First-principles data

r2SCAN+D3(BJ) run on MoWS2Se2 in No. 6, Cl replacing Se (site 1 of 4), 12.5% Cl-doped finished: lattice constant a = 5.583 Å, lattice constant b = 3.221 Å, lattice constant c = 12.67 Å, mean distance from the doped site to its 3 nearest neighbours = 2.514 Å, change in volume per atom = -1.065 %
PBEsol run on Li2ClF in P4/mmm, (110) surface, 9.5 Å film (remark: doubtful: it includes the strain energy of another functional's geometry) finished: surface energy = -0.1 J/m²
PBEsol run on WO3 in P4/mmm, neutral W interstitial, under -1% of biaxial strain in the (001) plane, 32-atom cell finished: largest shift of a host atom = 0.576 Å
PBE+D3(BJ) run on CuSbPCl in No. 156, 2D slab, layer count 4 finished: cleavage energy = 0.9 J/m²
PBEsol run on beta-tin Si in I41/amd, (001) surface, 5.3 Å film finished: density of states within about 0.4 eV of the Fermi level = 0.369 states/eV per atom
PBEsol run on L10 NiPd (1 1 0), film 9.4 angstroms in thickness finished: density of states within about 0.2 eV of the Fermi level = 1.672 states/eV per atom, spin polarisation near the Fermi level = -68.72 %, largest spin moment on one atom = 0.879 μB
HSEsol run on Au3Y3Sb4 in No. 220, neutral vacant Sb site, 40 atoms per supercell (remark: doubtful) finished: computed widest gap near the Fermi level = 0.278 eV, computed gap between filled and empty levels = 0.278 eV
PBE run on alpha-calcium metal finished: density of states within about 0.4 eV of the Fermi level = 1.171 states/eV per atom, shear modulus (Hill average) = 8.94 GPa, Young's modulus (Hill average) = 22.89 GPa, elastic constant C11 = 22.78 GPa, elastic constant C12 = 14.60 GPa, elastic constant C44 = 14.99 GPa [experiment: shear modulus = 7.38 GPa, Young's modulus = 20 GPa (fcc), C11 = 27 GPa, C12 = 18.2 GPa, C44 = 16 GPa]
PBE run on SnPb2S2Se (11-20) in No. 156, film 6.4 angstroms in thickness finished: electron affinity = 3.8 eV
PBEsol run on L11 CuNi (10-10) in No. 166, film 5.7 angstroms in thickness finished: work function = 4.9 eV
LDA run on NiPdFe in No. 44 finished: density of states within about 0.2 eV of the Fermi level = 0.752 states/eV per atom, mean Fermi velocity = 3.643 10⁵ m/s, spin polarisation near the Fermi level = -56.46 %, largest spin moment on one atom = 2.821 μB
PBEsol run on MoWNb in No. 156, neutral Nb on the W site, 27 atoms per supercell finished: mean outward shift of the defect site's first shell of neighbours = 0.016 Å, largest shift of a host atom = 0.019 Å
LDA run on B1 indium mononitride (0 0 1), film 9.3 angstroms in thickness finished: density of states within about 0.2 eV of the Fermi level = 0.181 states/eV per atom
PBE run on α-trisilicon tetranitride, S replacing N (site 4 of 4), 1 in every 16 substituted finished: lattice constant a = 7.890 Å, lattice constant c = 5.704 Å, mean distance from the doped site to its 3 nearest neighbours = 2.181 Å, change in volume per atom = 2.889 %
PBE run on dirubidium carbonate (Rb2CO3) in No. 193, (10-11) slab, film 6.1 angstroms in thickness finished: ionization potential = 3.2 eV
LDA run on tungsten sulfide selenide (WSeS), 2D slab (remark: doubtful) finished: electron affinity = 3.9 eV
PBE run on GeSc2Se2Te2 (0 1 0) in No. 44, film 8.7 angstroms in thickness finished: mean distance to the nearest neighbour = 2.682 Å, distance between the film's outermost nuclei = 6.398 Å, shortest distance between two atoms = 2.592 Å
r2SCAN run on rock-salt GeTe in Fm-3m, (100) surface, 18.0 Å film (remark: doubtful: it includes the strain energy of another functional's geometry) finished: surface energy = 0.1 J/m²
PBE+D3(BJ) run on wurtzite ZnSe in P63mc finished: computed band gap = 1.5 eV [experiment: band gap = 2.8 eV (wurtzite, 300 K, direct)]
r2SCAN run on AlGa2As2Sb in No. 156, Sn replacing Al, 1 in every 4 substituted finished: lattice constant a = 4.174 Å, lattice constant c = 10.16 Å, mean distance from the doped site to its 4 nearest neighbours = 2.730 Å, change in volume per atom = 3.051 %
PBE run on HgSc3NaAs4 in No. 215 finished: energy of formation = -0.5 eV per atom
r2SCAN+D3(BJ) run on Bi2Te2Se in No. 160, 2D slab, number of layers: 1 (remark: doubtful) finished: ionization potential = 6.1 eV
r2SCAN+D3(BJ) run on BiSb3Se2Te4 in No. 8, 2D slab, layer count 2 (remark: doubtful) finished: ionization potential = 4.9 eV
revPBE run on Ge in P63/mmc, (0001) surface, 17.4 Å film finished: density of states within about 0.2 eV of the Fermi level = 0.376 states/eV per atom
PW91 run on Si3C2Ge in No. 5 (remark: doubtful: it includes the strain energy of another functional's geometry) finished: energy of formation = 0.2 eV per atom
r2SCAN+SOC run on Sn4C3Ge in No. 160, neutral native C interstitial, 32 atoms per supercell finished: density of states within about 0.4 eV of the Fermi level = 0.144 states/eV per atom
PBE+D3(BJ) run on Mo3TaS8 in No. 187, P replacing S (site 4 of 4), 1 in every 24 substituted finished: density of states within about 0.4 eV of the Fermi level = 0.251 states/eV per atom
PBE run on silver indium ditelluride (AgInTe2) in No. 160, neutral vacant Te site (next to 1 Ag and 3 In), 28 atoms per supercell finished: density of states within about 0.4 eV of the Fermi level = 0.397 states/eV per atom
PBE run on 1T'-tantalum(IV) telluride, neutral O interstitial, tellurium-rich, 27 atoms/cell (remark: doubtful: it includes the strain energy of another functional's geometry) finished: defect formation energy = -0.7 eV
r2SCAN run on NbHf4C5 (1 1 0) in No. 139, film 9.1 angstroms in thickness (remark: doubtful: it includes the strain energy of another functional's geometry) finished: surface energy = 1.8 J/m²
LDA run on Al2SeS (1 0 0) in No. 31, film 5.6 angstroms in thickness finished: electron affinity = 4.7 eV
PBEsol run on VScSi4, thin (110)-oriented layer, film thickness ~8 Å, plane indexed on the ordered lattice, Y replacing the outermost Sc atoms (remark: doubtful: the cells may differ in a second way, such as a distortion that only some of them made, so their differences needn't come from the stated change) finished: work function = 3.9 eV